Within HSE06, CsSnCl2Br in Cm is found to have a calculated smallest direct gap of 2.486 eV, a hole mass (harmonic mean over directions) of 0.321 m_e, a shear modulus (Hill average) of 3.02 GPa, a Young's modulus (Hill average) of 7.68 GPa, a Poisson's ratio (Hill average) of 0.272 and a longitudinal speed of sound in a polycrystal of 1.688 km/s. In the lab, CsSnCl2Br (alloy, Pm-3m) shows a band gap of 2.42 eV (diffuse reflectance).
Within optB86b-vdW, ZrSn2S6 in C2/m (remark: doubtful: it includes the strain energy of another functional's geometry) is found to have an energy of formation of -0.9 eV per atom.
BaSrIn in F-43m was studied in PBEsol, where its calculated band gap equals 0.0 eV.
Ti5Ga in Cmmm was studied in MACE-MPA-0 (machine-learned potential), where its bulk modulus equals 113 GPa.